Relaxed structures from a DFT study of interstitial Ag in AlF3 (R-3c)

They can include metastable forms and reference structures, such as a clean host or a free molecule. Learned potentials proposed many of the starting structures, and made any amorphous part.

A periodic cell (AgAl16F48, net moment 1 μB), relaxed in HSE06:
65
Lattice="-4.884 -8.4593 0 -9.768 0 0 -4.884 -2.8198 -8.323" pbc="T T T"
Al -12.161 -7.013 -8.309
Al -7.382 -7.025 -8.308
Al -9.762 -2.879 -8.308
Al -4.885 -2.82 -8.322
F -9.356 -9.868 -7.291
F -8.787 -7.391 -7.285
F -11.776 -5.614 -7.284
F -13.636 -3.883 -7.292
F -8.744 -3.915 -7.285
F -6.314 -3.169 -7.292
F -14.25 -9.937 -7.212
F -16.134 -8.068 -7.213
F -11.186 -8.088 -7.245
F -13.572 -7.372 -7.214
F -6.939 -5.645 -7.243
F -11.181 -3.186 -7.244
Al -14.651 -8.459 -6.231
Al -9.768 -8.468 -6.239
Al -12.217 -4.224 -6.24
Al -7.319 -4.225 -6.24
F -15.676 -9.513 -5.211
F -10.769 -9.544 -5.212
F -13.223 -8.815 -5.212
F -8.34 -8.805 -5.211
F -10.171 -7.054 -5.213
F -15.055 -7.042 -5.215
F -13.223 -5.291 -5.212
F -8.339 -5.282 -5.211
F -10.792 -4.582 -5.212
F -5.886 -4.553 -5.212
F -12.65 -2.819 -5.213
F -7.739 -2.819 -5.213
Al -17.101 -9.874 -4.186
Al -12.203 -9.873 -4.185
Al -14.652 -5.631 -4.186
Al -9.768 -5.639 -4.194
F -11.822 -8.455 -3.18
F -8.688 -6.727 -3.212
F -11.251 -6.03 -3.213
F -6.303 -6.013 -3.183
F -9.366 -4.162 -3.211
F -11.18 -2.455 -3.182
F -6.893 -8.486 -3.138
F -13.671 -6.709 -3.142
F -4.474 -4.233 -3.132
F -6.314 -2.472 -3.133
F -3.868 -1.758 -3.134
F -8.744 -1.726 -3.141
Al -12.266 -7.073 -2.117
Al -7.277 -7.085 -2.116
Al -9.763 -2.76 -2.117
Al -4.885 -2.819 -2.103
F -13.277 -8.11 -1.076
F -5.874 -7.438 -1.074
F -12.644 -5.638 -1.052
Ag -9.77 -5.639 -1.051
F -7.415 -5.636 -1.054
F -10.944 -3.604 -1.051
F -8.331 -3.15 -1.052
F -10.156 -1.364 -1.077
F -8.331 -8.126 -1.049
F -10.946 -7.675 -1.048
F -5.872 -3.838 -1.026
F -3.508 -3.167 -1.027
F -5.271 -1.453 -1.027

A periodic cell (AgAl16F48, charge +2, atomic moments summing to 1 μB), relaxed in r2SCAN with forces of up to 0.19 eV/Å left:
65
Lattice="-4.884 -8.4593 0 -9.768 0 0 -4.884 -2.8198 -8.323" pbc="T T T"
Al -19.487 -11.257 -8.275
Al -17.079 -7.069 -8.299
Al -12.187 -7.034 -8.255
Al -9.778 -2.821 -8.294
F -14.184 -9.871 -7.285
F -9.27 -9.869 -7.266
F -16.069 -8.132 -7.279
F -11.171 -8.137 -7.305
F -13.625 -7.386 -7.285
F -8.75 -7.368 -7.262
F -11.747 -5.604 -7.318
F -6.879 -5.642 -7.264
F -13.641 -3.919 -7.277
F -8.76 -3.892 -7.253
F -11.211 -3.104 -7.281
F -6.284 -3.123 -7.236
Al -14.648 -8.475 -6.252
Al -9.738 -8.483 -6.257
Al -12.189 -4.188 -6.275
Al -7.301 -4.219 -6.297
F -15.644 -9.538 -5.197
F -10.764 -9.546 -5.215
F -13.207 -8.782 -5.208
F -8.327 -8.767 -5.186
F -10.225 -7.094 -5.211
F -15.034 -7.05 -5.202
F -13.128 -5.317 -5.242
F -8.341 -5.284 -5.163
F -10.761 -4.564 -5.245
F -12.64 -2.824 -5.196
F -5.911 -4.619 -5.136
F -7.714 -2.856 -5.133
Al -17.095 -9.863 -4.195
Al -12.199 -9.792 -4.178
Al -14.482 -5.675 -4.214
Al -9.873 -5.702 -4.237
F -9.481 -4.119 -3.194
F -11.735 -8.454 -3.106
F -6.88 -8.452 -3.13
F -13.558 -6.732 -3.138
F -8.669 -6.586 -3.115
F -11.176 -5.973 -3.101
Ag -7.437 -4.435 -3.115
F -4.464 -4.225 -3.137
F -6.29 -2.465 -3.114
F -11.236 -2.436 -3.091
F -8.732 -1.753 -3.092
F -3.867 -1.712 -3.115
F -6.131 -6.066 -3.045
Al -7.301 -7.189 -1.994
Al -12.177 -7.062 -2.034
Al -4.797 -2.784 -2.049
Al -9.856 -2.705 -2.018
F -7.7 -5.647 -1.073
F -5.915 -3.893 -1.095
F -8.346 -3.209 -1.092
F -8.334 -8.187 -1.022
F -13.199 -8.139 -1.033
F -10.731 -7.378 -1.037
F -5.873 -7.383 -0.982
F -12.622 -5.643 -1.031
F -10.77 -3.872 -1.031
F -3.419 -3.158 -1.018
F -10.226 -1.354 -0.988
F -5.305 -1.421 -1.011
